Calculated properties

| compound | space group | system | functional | remark | result | observed |
|---|---|---|---|---|---|---|
| NaB7N7(H2PO2) | P-1 | - | r2SCAN+rVV10 | - | formation energy per atom -1.39 eV per atom | - |
| monoclinic SnO2 | P2/m | temperature: 300 | Boltzmann equation in PET-MAD, on a structure that the potential relaxed and DFT didn't | - | coherence (tunnelling) conductivity normalised to total κL at room temperature (BTE, MLIP force constants) 2.86 %; proportion of heat-carrying phonon scattering due to 4-phonon interactions at room temperature (Peierls-Boltzmann equation, machine-learning force field) 4.4 %; κ-weighted median phonon MFP (MLIP, BTE, 300 K) 43.6 nm; lattice thermal conductivity along the a axis at room temperature from the Boltzmann transport equation with a machine learning interatomic potential 12.83 W/m·K; κL along b at room temperature (BTE, MLIP) 34.01 W/m·K; lattice thermal conductivity along the c axis at room temperature (BTE, MLIP) 12.99 W/m·K | SnO2 (P42/mnm): thermal conductivity = 98 W/(m K) (along c, 300 K); SnO2 (rutile, P42/mnm): thermal conductivity = 55 W/(m K) (in the basal plane) |
| tetragonal Al2MgTe4 | I-42m | - | r2SCAN+rVV10 | - | calculated band gap Eg 1.95 eV | - |
| hexagonal CaBa3Te2S3(12-30) | P63/m | - | r2SCAN+rVV10 | - | surface energy per unit area 0.48 J/m^2 | - |
| tetragonal Al2Ga3NdLa2O12 | I41/acd | - | HSE06 | 4f levels left out | calculated smallest direct gap 5.09 eV; calculated band gap including spin-orbit coupling 5.08 eV | - |
| monoclinic Al5GaTe9 | Cm | gap: HSE06, wavelength: 589, thickness: 500 | r2SCAN with independent particles and HSE06's gap | - | polarization-dependent absorption edge shift 1.05 eV; absorption coefficient at 589 nm 0.68 per μm; photovoltaic efficiency limit for an absorber thickness of 500 nm 17.0 %; independent-particle electronic dielectric constant 7.24 | - |
| triclinic GaFe5Ca3As6 | P1 | - | r2SCAN | - | shear elastic modulus 14 GPa; E 40 GPa | - |
| Cs6ZnTl6Ge6 | R-3m | - | r2SCAN | - | total magnetic moment per atom 0.00 μ_B/atom | - |
| monoclinic SnHfO4 | P2/c | temperature: 300, grain: 20 | r2SCAN | - | largest eigenvalue of κ_lat (r2SCAN, phonon BTE, T = 300 K) 19.13 W/m·K; mean κ_lat at room temperature with no phonon–isotope scattering (r2SCAN phonon BTE) 16.84 W/m·K; τ_4ph⁻¹/τ_tot⁻¹ for heat-carrying modes (r2SCAN-BTE, T = 300 K) 2.7 %; κ-weighted median phonon MFP (r2SCAN, BTE, 300 K) 82.7 nm; lattice thermal conductivity along the a axis at room temperature from the Boltzmann transport equation with r2SCAN 17.92 W/m·K; b-axis lattice thermal conductivity at room temperature from the Boltzmann transport equation with r2SCAN 13.14 W/m·K | - |
| triclinic Be2LiCsI3BrCl2 | P1 | - | G0W0@r2SCAN | - | smallest direct energy gap from single-shot GW with r²SCAN orbitals and eigenvalues 7.01 eV; lowest direct bandgap relative to the fundamental bandgap (one-shot GW from r2SCAN) 0.08 eV | - |
| hexagonal BiSc2Te | P-6m2 | - | r2SCAN+rVV10 | - | mass per unit volume 6.71 g/cc; ΔE vs. competing phases -17 meV atom⁻¹; cohesive energy per atom 4.50 eV per atom; Fermi-level density of states 0.46 per eV per atom | - |
| tetragonal VPbO3 | I4/m | - | r2SCAN+U | - | largest atom-resolved magnetic moment 0.71 μ_B; net magnetization 0.00 T; energy of the lowest non-ferromagnetic order relative to the ferromagnetic state -15 meV per magnetic atom | - |
| trigonal Re2BaO8 | P31m | - | G0W0@r2SCAN (with r2SCAN's spin-orbit coupling added) | - | calculated lowest direct G₀W₀ quasiparticle gap including SOC 7.01 eV; calculated minimum direct gap minus fundamental gap from G0W0 with spin-orbit coupling 0.00 eV | - |
| rhombohedral PtFe2MgO6 | R3 | - | r2SCAN+U | - | bulk elastic modulus 195 GPa | - |
| Li2PdSi | F-43m | - | a learned potential, on a structure that the potential relaxed and DFT didn't | - | volume of the MLFF-optimized structure without DFT optimization 12.68 Å³ per atom; formation energy from a machine-learning potential on its own relaxed structure without DFT relaxation -0.523 eV per atom; MLIP energy above competing phases (MLIP-relaxed structure, no DFT relaxation) 3 meV atom⁻¹ | - |
| Mo3C2H | Immm | - | r2SCAN | - | average volume per atom 9.8 Å³ per atom | - |
| tetragonal BiLiSe2(210) | P41212 | - | r2SCAN+rVV10 | - | surface energy per unit area 0.38 J/m^2 | - |
| Fe2F7 | Imma | temperature: 300 | r2SCAN+U | - | Γ_4ph/Γ_total of heat-carrying phonons at room temperature (r2SCAN+U, BTE) 32.0 %; MFP above which phonons contribute half of κL at room temperature from the Boltzmann transport equation with r²SCAN+U 4.5 nm | - |
| monoclinic IrP2 | P21/c | temperature: 300 | r2SCAN | - | largest eigenvalue of κ_lat (r2SCAN, phonon BTE, T = 300 K) 53.71 W/m·K; mean κ_lat at room temperature with no phonon–isotope scattering (r2SCAN phonon BTE) 51.60 W/m·K; τ_4ph⁻¹/τ_tot⁻¹ for heat-carrying modes (r2SCAN-BTE, T = 300 K) 1.4 %; κ-weighted median phonon MFP (r2SCAN, BTE, 300 K) 288.9 nm; lattice thermal conductivity along the a axis at room temperature from the Boltzmann transport equation with r2SCAN 46.30 W/m·K; b-axis lattice thermal conductivity at room temperature from the Boltzmann transport equation with r2SCAN 53.71 W/m·K | - |
| orthorhombic Ga2ZnIr2RuGe2(010) | Pnn2 | - | PBEsol | - | surface energy per unit area 1.93 J/m^2 | - |
| monoclinic TaMn2ZnON3 | Cm | temperature: 300 | HSE06 | without scattering by spins | κL along the highest-κL direction (BTE, HSE06, 300 K) 15.33 W/m·K; isotopically pure mean κL at room temperature (HSE06, BTE) 12.53 W/m·K; a-axis lattice thermal conductivity at room temperature (BTE, HSE06) 10.55 W/m·K; κph,b (300 K, HSE06 BTE) 15.33 W/m·K; κL,c (300 K, BTE, HSE06) 10.44 W/m·K | - |
| Li2CaAl | Fm-3m | - | r2SCAN | - | average volume per atom 21.0 Å³ per atom | - |
| Ba2NiTeO6 | R-3m | (01-15) surface | r2SCAN+U | may be polar | surface energy per unit area 1.06 J/m^2 | - |
| trigonal In2CaSbAs | P-3m1 | - | HSE06+D3 | - | calculated smallest direct gap 0.35 eV; mass per unit volume 5.54 g/cc; ΔE vs. competing phases 23 meV atom⁻¹ | - |
| TaNb2B3O12 | I41/amd | (103) surface | r2SCAN | - | IP 7.46 eV | - |
| tetragonal MoNbSi4(103) | P4/mmm | - | r2SCAN | - | electron work function 4.40 eV | - |
| MnB4 | Pnnm | - | r2SCAN | - | largest atom-resolved magnetic moment 0.74 μ_B; net magnetization 0.00 T; absolute value of the spin polarization at EF 0.00 %; energy of the lowest non-ferromagnetic order relative to the ferromagnetic state -15 meV per magnetic atom | - |
| monoclinic AlSi2ON3 | P21/m | - | PBEsol | - | bulk elastic modulus 206 GPa | - |
| monoclinic Hg2As3P(021) | C2 | - | r2SCAN | - | surface energy per unit area 0.37 J/m^2 | - |
| monoclinic CaB2O4 | P21 | - | r2SCAN | - | mass per unit volume 3.32 g/cc; ΔE vs. competing phases 43 meV atom⁻¹; cohesive energy per atom 6.58 eV per atom | CaB2O4 (II, Pccn): density = 2.885 g/cm³ (high-pressure form) |
| Ni(ClO3)2 | P21 | - | r2SCAN+U | the magnetic order is undecided | largest atom-resolved magnetic moment 1.72 μ_B; net magnetization 0.19 T; energy of the lowest non-ferromagnetic order relative to the ferromagnetic state -1 meV per magnetic atom | - |
| orthorhombic CuPr4BaK3SeS8 | Pmm2 | - | r2SCAN+rVV10 with independent particles and HSE06's gap | - | polarization-dependent absorption edge shift 1.49 eV; independent-particle electronic dielectric constant 4.90; photovoltaic efficiency limit for an absorber thickness of 500 nm 9.4 %; absorption coefficient at 589 nm 2.33 per μm | - |